Simulation summary

[PBEsol] Ta3Pb in I-42m, tetragonal: DOS within ~0.4 eV of EF = 0.593 states/eV per atom, Hill shear modulus = 41.41 GPa, isotropic Young's modulus in the Voigt–Reuss–Hill (VRH) scheme = 114.0 GPa, ν (Hill average) = 0.376, longitudinal wave velocity of the polycrystalline aggregate = 3.627 km/s, S-wave velocity of the polycrystalline material = 1.617 km/s
[PBEsol] Ba3FeTa2O9 in P-3m1, trigonal, (0001) plane strained biaxially by +1.5%: DOS within ~0.4 eV of EF = 0.205 states/eV per atom, spin polarization ratio near the Fermi energy = -99.95 %, maximum local spin moment = 3.568 Bohr magnetons, strain energy = 5.607 meV atom⁻¹, average in-plane stress (tensile positive) = 4.334 GPa
[MVS] ferberite (FeWO4) in P2/c, +2.25% biaxial strain in the (001) plane: DOS within ~0.4 eV of EF = 0.447 states/eV per atom, spin polarization ratio near the Fermi energy = -99.54 %, maximum local spin moment = 3.758 Bohr magnetons; vs experiment: FeWO4 (P2/c): ordered moment = 4.75 μB (for Fe, at 30 K, by neutron diffraction, on a powder)
[r²SCAN] Sb9Se4S2 in P-1, triclinic: DOS within ~0.4 eV of EF = 0.302 states/eV per atom
[r²SCAN] TaNb2Ni2Al7 in Cm, monoclinic, +3% [010] uniaxial strain: DOS within ~0.4 eV of EF = 0.583 states/eV per atom, strain energy = 9.825 meV atom⁻¹, σ_uniaxial (tensile > 0) = 6.987 GPa
[WC] La2CuP2O in C2/m, -1.5% biaxial strain in the (001) plane: DOS within ~0.4 eV of EF = 0.169 states/eV per atom
[r2SCAN+rVV10] Pd5In2 in Cccm, orthorhombic: DOS within ~0.4 eV of EF = 0.335 states/eV per atom
[LDA] Ga5AlN2As4 in Cm, monoclinic, -1.5% [001] uniaxial strain (remark: doubtful: the average over energy may be far from the value at the Fermi level itself, and can even change the other way): DOS within ~0.4 eV of EF = 0.037 states/eV per atom
[r2SCAN+D3(BJ)] In3TeS2 in P-3m1, trigonal, fixed Bi3TeS2 cell: DOS within ~0.4 eV of EF = 0.282 states/eV per atom
[vdW-DF-cx] Pd3PtCu4 in P4/mmm, tetragonal, ordered P4/mmm structure with 50% unlike-atom pairs: DOS within ~0.4 eV of EF = 1.131 states/eV per atom
[HSE06] Ti8Co7Ir in I4/mmm, tetragonal: DOS within ~0.4 eV of EF = 0.394 states/eV per atom, spin polarization ratio near the Fermi energy = 59.64 %, maximum local spin moment = 1.782 Bohr magnetons
[PBEsol] MoW3NiSi7 in Pmm2, orthorhombic: DOS within ~0.4 eV of EF = 0.530 states/eV per atom